compound, symmetry, system, theory, remark, result, lab value
LaAgIn5, "P4/mmm, tetragonal", -, HISS+SOC, -, density of states within about 0.2 eV of the Fermi energy 0.351 states/eV per atom, -
HfSnPtSe6, R3, +1.2% biaxial strain in the (0001) plane, HSE06+D3(BJ), without LO-TO splitting, highest Γ-point phonon frequency 237 cm^-1, -
Pt5AlGe, "P4/mmm, tetragonal", -, DFT (LDA), -, ΔE_f -0.57 eV per atom, -
Nb6NiPt, "Pm-3, cubic", -, hybrid DFT (HSE06), -, lowest optical-branch frequency at the BZ center (negative for an imaginary mode) 75.16 cm^-1, -
BaHBrCl, "Pm, monoclinic", -, DFT (r2SCAN), -, ε_s 8.2, -
tetragonal rutile SnO2, -, -2% uniaxial strain along [001], DFT-PBEsol, -, lowest optical-branch frequency at the BZ center (negative for an imaginary mode) 96.89 cm^-1, -
Hf3MoN4, "Pmm2, orthorhombic", -, DFT (r2SCAN), -, V/N 11.2 Å^3/atom, -
Lu2ZrO5, C2/c, -, hybrid DFT (HSE06), -, lowest optical-branch frequency at the BZ center (negative for an imaginary mode) 86.13 cm^-1, -
Li3Lu2ScPt3Si3, Imm2, -, r2SCAN+SOC, doubtful: it includes the strain energy of another functional's geometry, ΔE_f -0.93 eV per atom, -
AlB2-type MnB2, -, +2.25% shear strain between [0001] and [11-20], OFR2, -, density of states within about 0.4 eV of the Fermi energy 0.208 states/eV per atom; max. atomic spin moment m_s 2.510 μB; elastic strain energy 1.564 meV/atom; shear stress 2.891 GPa, "unstrained MnB2 (P6/mmm): ordered moment 2.6 μB (for Mn, by neutron diffraction)"
CaHfN2, "R-3m, rhombohedral", -, PET-OMAD-S (machine-learned potential), -, compression modulus 169 GPa, -
MoWSi2C4, "P3m1, trigonal", -, DFT (r2SCAN), without LO-TO splitting, highest Γ-point phonon frequency 819 cm^-1, -
NaNbS2, "P-6m2, hexagonal", -, DFT (r2SCAN), -, ΔE_f -1.43 eV per atom, -
MgPSe, Pmn21, -, DFT-PBEsol, -, lowest optical-branch frequency at the BZ center (negative for an imaginary mode) 50.15 cm^-1, -
Nb3In, "Cmmm, orthorhombic", -, MS-B86bl, -, V/N 18.7 Å^3/atom, Nb3In (Pm-3n): volume 18.64 Å³/atom (diffraction)
YTa3Al8, "R3m, rhombohedral", -, DFT (LDA), -, V/N 16.1 Å^3/atom, -
PbSbO2I, "I4mm, tetragonal", -, B3PW91, -, calculated direct band gap 2.853 eV, "PbSbO2I (alloy, I4/mmm): band gap 2.48 eV (UV/Vis diffuse reflectance)"
Ti3ZnGa3Ge2, "P-62m, hexagonal", -, MACE-MPA-0 (machine-learned potential), -, elastic modulus C44 47.82 GPa; ν_VRH 0.379; polycrystalline longitudinal sound velocity 4.916 km s⁻¹; polycrystalline transverse sound velocity 2.172 km s⁻¹; θ_D^el 290.2 K, -
ZnSiN2, "R-3m, rhombohedral", +1.5% uniaxial strain along [0001], PET-OMat-S (machine-learned potential), -, V/N 8.9 Å^3/atom, -
Ni8AgAu, P2/m, -, EAM (force field), without LO-TO splitting, highest Γ-point phonon frequency 289 cm^-1, -
Rb2AsPS4, P1, -, rev-vdW-DF2, doubtful, CBM effective mass 1.58 m0, -
Ca2HgF6, Immm, -1.2% biaxial strain in the (001) plane, DFT (LDA), -, V/N 12.8 Å^3/atom, -
tetragonal Ag2CdI4, "I-42m, tetragonal", -2.4% biaxial strain in the (100) plane, vdW-DF-cx, -, V/N 34.5 Å^3/atom, -
half-Heusler ScPdSb, F-43m, +1.5% biaxial strain in the (001) plane, DFT (r2SCAN), -, V/N 21.6 Å^3/atom, -
MgSe, "P42/mnm, tetragonal", -, SevenNet-0 (machine-learned potential), -, ΔE_f -1.23 eV per atom, MgSe (phase not stated): formation enthalpy -272.9 kJ/mol
RbYTe2, "R3m, rhombohedral", -, optB88-vdW, doubtful, m_h* (harmonic average over directions) 0.430 m0, -
3R-CuAlO2, -, +3% biaxial strain in the (10-10) plane, r2SCAN+rVV10, -, calculated band gap 1.85 eV, -
BeZnSe2, "Pna21, orthorhombic", at 1.5 GPa, B1WC, -, calculated band gap 3.65 eV, -
MgHg3S2Se2, "R3m, rhombohedral", -, DFT (LDA), doubtful: it includes the strain energy of another functional's geometry, ΔE_f -0.40 eV per atom, -
AlB2PAs2, Imm2, +1.2% uniaxial strain along [010], DFT-PBEsol, without LO-TO splitting, highest Γ-point phonon frequency 694 cm^-1, -
In2SbAs, "P-4m2, tetragonal", -, r2SCAN+D3(BJ), -, V/N 31.3 Å^3/atom, -
Sc2InN3, "I4/mmm, tetragonal", at 20 GPa, revPBE0, -, calculated band gap 2.23 eV, -